Computed values

Task: estimate the GGA-PBEsol result for FeB-type TiSi (space group Pnma).
Answer: average volume per atom 14.5 Å^3/atom

Task: estimate the MACE-MPA-0 (machine-learned potential) result for orthorhombic GeSi5 (space group Imm2).
Answer: average volume per atom 20.9 Å^3/atom

Q: What does EAM (force field) give for trigonal Co3NiAg4Cu8 (space group P3m1)?
A: The average volume per atom is 13.3 Å^3/atom.

Q: What does GGA-PBE give for orthorhombic CoAl (space group Pmmn)?
A: The average volume per atom is 12.2 Å^3/atom.

As measured, C (Fd-3m) has a volume of 5.67 Å³/atom (303 K, diffraction).
Q: What does LDA give for diamond (C)?
A: The average volume per atom is 5.5 Å^3/atom.

Q: What does GGA-PBEsol give for monoclinic ordered Li2Si0.5Ge0.5O3 (space group Cm)?
A: The average volume per atom is 10.2 Å^3/atom.

Task: estimate the PET-OMat-S (machine-learned potential) result for orthorhombic Co2PtPd (space group Pmmm).
Answer: average volume per atom 13.4 Å^3/atom

Task: estimate the PET-OMat-S (machine-learned potential) result for rhombohedral Ga3FeO6 (space group R3).
Answer: average volume per atom 10.2 Å^3/atom

Q: What does GGA-PBEsol give for PdPt3Hg2Te6 (space group P-3m1)?
A: The average volume per atom is 24.1 Å^3/atom.

In the lab, CdTe (F-43m) shows a volume of 34.01 Å³/atom (diffraction).
Q: What does Stillinger-Weber (force field) give for wurtzite CdTe (space group P6_3mc)?
A: The average volume per atom is 34.4 Å^3/atom.

Experimentally, TlI (Pm-3m) has a volume of 36.99 Å³/atom (diffraction).
Task: estimate the revPBE result for TlI (space group Fm-3m).
Answer: average volume per atom 48.8 Å^3/atom

Task: estimate the SevenNet-l3i5 (machine-learned potential) result for tetragonal ordered Sr0.5Ca0.5PbTi2O6 (space group I4/mmm).
Answer: average volume per atom 12.3 Å^3/atom

Q: What does GGA-PBE give for cubic LaB12 (space group Fm-3m)?
A: The average volume per atom is 8.5 Å^3/atom.

Task: estimate the SevenNet-l3i5 (machine-learned potential) result for AuCu3Sn4 (space group P-3m1).
Answer: average volume per atom 20.3 Å^3/atom

Q: What does GGA-PBEsol give for HfTiZr2O8 (space group P-42m)?
A: The average volume per atom is 10.7 Å^3/atom.

Q: What does LDA give for CuAu-ordered In0.5Ga0.5Sb?
A: The average volume per atom is 30.7 Å^3/atom.

Task: estimate the SevenNet-0 (machine-learned potential) result for monoclinic ordered Hf0.5Ti0.5Mo0.5W0.5O4 (space group Pm) (remark: doubtful: it relaxed to a cell whose proportions differ from the given one's by over 8%).
Answer: average volume per atom 12.2 Å^3/atom

Q: What does PET-OMat-S (machine-learned potential) give for Sn4Se2TeS (space group C2/m)?
A: The average volume per atom is 28.2 Å^3/atom.

In the lab, ZnS (F-43m) shows a volume of 20.51 Å³/atom (diffraction).
Task: estimate the GGA-PBE result for zinc-blende ZnS.
Answer: average volume per atom 20.2 Å^3/atom

In experiments on Li2CrF6 (P21/c), the volume is 10.38 Å³/atom (diffraction).
Q: What does GGA-PBEsol give for tetragonal Li2CrF6 (space group P4_2/mnm)?
A: The average volume per atom is 10.3 Å^3/atom.

Task: estimate the PET-OMat-S (machine-learned potential) result for orthorhombic ordered CdTe0.5Se0.5 (space group Pmc2_1).
Answer: average volume per atom 33.0 Å^3/atom

Task: estimate the PET-OMat-S (machine-learned potential) result for monoclinic Ta3Ge4Si2 (space group C2).
Answer: average volume per atom 15.9 Å^3/atom

Task: estimate the GGA-PBE result for tetragonal RhAuPb4 (space group I422).
Answer: average volume per atom 24.8 Å^3/atom

Q: What does MACE-MPA-0 (machine-learned potential) give for Ti12Al3InN4 (space group Im-3m)?
A: The average volume per atom is 14.3 Å^3/atom.